DFT results

| Compound | Space group | Case | Theory | Result | observed |
|---|---|---|---|---|---|
| Fr2 Ga2 O1 P2 | C2/m, No. 12 | - | r²SCANh | computed minimum direct band gap 1.977 eV | - |
| ordered Mg0.25Cd0.75Te | I-42m, No. 121 | - | MS1 | computed minimum direct band gap 1.442 eV | - |
| Br3 Cs1 Pd1 | C2/m, No. 12 | biaxial ε∥ = +1.5%, (100) plane | HSE06 | computed minimum direct band gap 2.605 eV | - |
| defect chalcopyrite zinc gallium selenide | - | - | HSE06 | computed minimum direct band gap 2.533 eV | band gap 2.2 eV (defect chalcopyrite, 298 K, approximate) |
| Ge2 N4 Zr1 | R3m, No. 160 | - | PBEsol | computed minimum direct band gap 0.969 eV | - |
| Pt1 Se1 Sr2 | R-3m, No. 166 | - | DD-RSH-CAM | computed minimum direct band gap 2.095 eV | - |
| calcium titanate-type magnesium aluminate | - | - | HSE06 | computed minimum direct band gap 7.176 eV | - |
| Al2 As3 In1 | Imm2, No. 44 | biaxial ε∥ = -2.4%, (001) plane | HSE12 | computed minimum direct band gap 2.266 eV | - |
| Au2 Se3 Si1 | Cmc21, No. 36 | with the lattice vectors of Au2SiS3 | HSE06+D3 | computed minimum direct band gap 2.004 eV | - |
| Ag1 B1 S2 | Cc, No. 9 | external pressure of 4 GPa | GW (G₀W₀@r²SCAN) | computed minimum direct band gap 1.807 eV | - |
| Br1 Cl3 Zr1 | Pmn21, No. 31 | - | r²SCAN+D3(BJ) | computed minimum direct band gap 4.314 eV | - |
| rhombohedral selenium | R-3, No. 148 | external pressure of 2 GPa | DD-PBE0 | computed minimum direct band gap 1.794 eV | Se (P3221) at ambient pressure: smallest direct gap 1.95 eV (at an unstated temperature) |
| Cs2Cd2SSe2 | C2/m | +2% biaxial strain in the (100) plane | GW (G₀W₀@r²SCAN) | computed minimum direct band gap 2.653 eV | - |
| 3R-copper indium oxide | - | sheared by +2.4% between the [11-20] and [1-100] axes | HSE06 | computed minimum direct band gap 2.634 eV; E_strained − E_unstrained 1.400 meV/atom; shear stress component 1.363 GPa | - |
| Pb4SnTe5 | Immm | - | rVV10 | computed minimum direct band gap 0.505 eV | Pb0.8Sn0.2Te (alloy, Fm-3m): band gap 0.21 eV (300 K, p-type, electrolyte contact, near-surface region, capacitance-voltage extrapolation) |
| Al1 As2 B1 | P-4m2, No. 115 | - | MS2 | computed minimum direct band gap 1.110 eV | - |
| Ag1 Cs2 F6 Ga1 | P-3m1, No. 164 | - | LDA | computed minimum direct band gap 2.895 eV | - |
| Au1 Cs1 Pb1 Te2 | Cmme, No. 67 | with the lattice vectors of CsAuCdTe2 | HSE06 | computed minimum direct band gap 0.568 eV | - |
| C4 Cd1 N4 Pb1 S4 | C2, No. 5 | - | HSE06 | computed minimum direct band gap 3.991 eV | - |
| Cl4 I2 Rb2 Te1 | I4/mmm, No. 139 | external pressure of 4.5 GPa | HSE06 | computed minimum direct band gap 2.538 eV | - |
| Hf2 S1 Se5 Zr1 | P3m1, No. 156 | external pressure of 0.5 GPa | rSCAN | computed minimum direct band gap 1.212 eV | - |
| CdIn2Te4 | I-42m | - | HSE06 | computed minimum direct band gap 1.331 eV | CdIn2Te4 (I-4): smallest direct gap 1.25 eV |
| rhombohedral Al4C3 | R-3m | +1.2% uniaxial strain along [11-20] | HSE06 | computed minimum direct band gap 2.894 eV | - |
| Ag1 Ba1 La1 S2 Se1 | Cmcm, No. 63 | - | DD-PBE0 | computed minimum direct band gap 2.927 eV | - |